Crystal & Symmetry & Case & experimental value & Functional & Remark & Result \\
\hline
cerium cobalt germanide CeCoGe$_{3}$ & I4mm & - & a = 4.32, c = 9.835 Å (tetragonal BaNiSn3 type, 300 K, powder X-ray diffraction) & r2SCAN & - & lattice parameter a 4.287 angstrom; c 9.692 angstrom; ρ 7.773 g/cm³; average nearest-neighbour interatomic distance 2.451 angstrom; minimum first-shell distance around Ce 3.088 angstrom; maximum distance from Ce to its first-shell neighbors 3.466 angstrom \\
hcp Ag & P63/mmc & - & a = 2.93, c = 4.79 Å (diffraction); Ag (Fm-3m): density 10.5 g/cm³ (bulk) & r2SCAN & - & lattice parameter a 2.909 angstrom; c 4.732 angstrom; ρ 10.33 g/cm³; average nearest-neighbour interatomic distance 2.901 angstrom; mean bond length at the Ag site for 12-fold coordination 2.905 angstrom \\
Na2TlInBr4 & P2/m & +1.5% uniaxial strain along [100] & - & HSE06 & - & lattice parameter a 7.806 angstrom; cell length b 4.422 angstrom; c 7.949 angstrom; ρ 4.377 g/cm³; average nearest-neighbour interatomic distance 3.118 angstrom; minimum first-shell distance around Br 3.040 angstrom \\
intermetallic V$_{2}$Pd$_{8}$NiRu & C2/m & +2.4% uniaxial strain along [010] & - & r2SCAN & - & lattice parameter a 8.924 angstrom; cell length b 8.382 angstrom; c 4.622 angstrom; ρ 10.91 g/cm³; average nearest-neighbour interatomic distance 2.654 angstrom; minimum first-shell distance around Pd 2.639 angstrom \\
B3 BeSe & - & - & a = 5.14 Å (cF8), density 4.315 g/cm³ (sphalerite) & r2SCAN & - & lattice parameter a 5.162 angstrom; ρ 4.249 g/cm³; average nearest-neighbour interatomic distance 2.235 angstrom; mean bond length at the Se site for 4-fold coordination 2.235 angstrom \\
intermetallic MnPt$_{5}$ & Cmmm & +1% biaxial strain in the (010) plane & - & r2SCAN & - & lattice parameter a 3.942 angstrom; cell length b 11.70 angstrom; c 3.957 angstrom; ρ 18.75 g/cm³; average nearest-neighbour interatomic distance 2.740 angstrom; minimum first-shell distance around Mn 2.725 angstrom \\
SO2 & P21 & - & - & HSE06+D3 & doubtful: two programs disagree under rVV10 & lattice parameter a 4.123 angstrom \\
ordered CsSnCl$_{2.5}$I$_{0.5}$ & Amm2 & +1% biaxial strain in the (001) plane & - & HSE06 & - & lattice parameter a 5.677 angstrom; cell length b 12.05 angstrom; c 11.44 angstrom; ρ 3.427 g/cm³; average nearest-neighbour interatomic distance 2.919 angstrom; minimum first-shell distance around Cs 3.585 angstrom \\
BBrCd$_{2}$ClO$_{3}$Rb & R3 & - & - & HSE06 & - & lattice parameter a 5.252 angstrom; c 30.23 angstrom; ρ 3.342 g/cm³; average nearest-neighbour interatomic distance 2.027 angstrom \\
vanadium sulfide V$_{3}$S$_{2}$ & I4/mmm & at 6 GPa & - & r2SCAN+D3(BJ) & - & lattice parameter a 3.047 angstrom; c 14.30 angstrom; ρ 5.428 g/cm³; average nearest-neighbour interatomic distance 2.362 angstrom; minimum first-shell distance around S 2.349 angstrom; maximum distance from S to its first-shell neighbors 2.412 angstrom \\
Nb4Co3Ir & I4/mmm & -1.5% uniaxial strain along [110] & - & r2SCAN & - & lattice parameter a 5.577 angstrom; c 7.422 angstrom; ρ 10.66 g/cm³; average nearest-neighbour interatomic distance 2.689 angstrom; minimum first-shell distance around Co 2.689 angstrom; maximum distance from Co to its first-shell neighbors 2.789 angstrom \\
B$_{2}$LuO$_{6}$Sc & R$\bar{3}$ & +0.5% uniaxial strain along [0001] & - & HSE06 & - & lattice parameter a 4.829 angstrom; c 15.89 angstrom; ρ 5.239 g/cm³; average nearest-neighbour interatomic distance 1.537 angstrom; minimum first-shell distance around Sc 2.123 angstrom; maximum distance from Sc to its first-shell neighbors 2.123 angstrom \\
intermetallic YZrZnCd & I4/mmm & - & - & r2SCAN & - & lattice parameter a 4.986 angstrom; c 14.21 angstrom; ρ 6.733 g/cm³; average nearest-neighbour interatomic distance 3.010 angstrom \\
PdGeS4 & P-1 & - & - & r2SCAN+D3(BJ) & - & lattice parameter a 3.455 angstrom; cell length b 5.963 angstrom; c 5.897 angstrom; ρ 4.463 g/cm³; average nearest-neighbour interatomic distance 2.376 angstrom; mean bond length at the Ge site for 6-fold coordination 2.399 angstrom \\
ClI$_{2}$Li$_{3}$ & Imm2 & -0.75% biaxial strain in the (001) plane & - & r2SCAN & - & lattice parameter a 4.308 angstrom; cell length b 12.97 angstrom; c 6.057 angstrom; ρ 3.043 g/cm³; average nearest-neighbour interatomic distance 2.512 angstrom; minimum first-shell distance around Li 2.373 angstrom \\
Zr4CN3 & I4/mmm & - & - & r2SCAN & - & lattice parameter a 4.615 angstrom; c 9.252 angstrom; ρ 7.060 g/cm³; average nearest-neighbour interatomic distance 2.293 angstrom \\
copper hafnium phosphide Cu$_{2}$HfP$_{2}$ & P$\bar{3}$m1 & - & a = 3.799, c = 6.16 Å (powder) & r2SCAN & - & lattice parameter a 3.781 angstrom; c 6.135 angstrom; ρ 8.033 g/cm³; average nearest-neighbour interatomic distance 2.371 angstrom \\
chalcopyrite CuInS2 & I-42d & at 1.5 GPa & CuInS2 (chalcopyrite, I-42d) at ambient pressure: a = 5.523 Å, density 4.71 g/cm³ & r2SCAN & - & lattice parameter a 5.484 angstrom; c 11.06 angstrom; ρ 4.841 g/cm³; average nearest-neighbour interatomic distance 2.339 angstrom; minimum first-shell distance around Cu 2.293 angstrom; maximum distance from Cu to its first-shell neighbors 2.293 angstrom \\
Au2Nb3 & I4/mmm & at 3 GPa & Au2Nb3 (I4/mmm) at ambient pressure: a = 3.38, c = 15.18 Å (diffraction) & r2SCAN & - & lattice parameter a 3.540 angstrom; c 14.05 angstrom; ρ 12.69 g/cm³; average nearest-neighbour interatomic distance 2.758 angstrom; mean radius of the first coordination shell around the niobium site 3.014 angstrom \\
rutile HfO$_{2}$ & - & +2% biaxial strain in the (001) plane & unstrained HfO2 (phase not stated): density 10.108 g/cm³ (X-ray diffraction) & r2SCAN & - & lattice parameter a 4.913 angstrom; c 3.169 angstrom; ρ 9.140 g/cm³; average nearest-neighbour interatomic distance 2.085 angstrom; minimum first-shell distance around O 2.085 angstrom; maximum distance from O to its first-shell neighbors 2.118 angstrom \\
AlB$_{2}$Ga$_{2}$Sb$_{5}$ & R3m & - & - & r2SCAN & - & lattice parameter a 4.095 angstrom; c 50.76 angstrom; ρ 5.385 g/cm³; average nearest-neighbour interatomic distance 2.445 angstrom \\
emplectite (BiCuS$_{2}$) & - & - & a = 6.141, b = 3.919, c = 14.524 Å (diffraction, on the paper's own axes), density 6.38 g/cm³ (emplectite) & r2SCAN & - & lattice parameter a 6.222 angstrom; cell length b 3.912 angstrom; c 14.46 angstrom; ρ 6.353 g/cm³; average nearest-neighbour interatomic distance 2.367 angstrom; minimum first-shell distance around S 2.282 angstrom \\
SnGeC3Si & Cm & - & - & r2SCAN & - & lattice parameter a 10.99 angstrom; cell length b 3.282 angstrom; c 4.868 angstrom; ρ 5.425 g/cm³; average nearest-neighbour interatomic distance 1.819 angstrom; mean bond length at the Ge site for 4-fold coordination 2.126 angstrom \\
silver zinc aluminum telluride AgZn$_{2}$AlTe$_{4}$ & I$\bar{4}$2m & - & - & r2SCAN & - & lattice parameter a 6.231 angstrom; c 12.21 angstrom; ρ 5.435 g/cm³; average nearest-neighbour interatomic distance 2.656 angstrom \\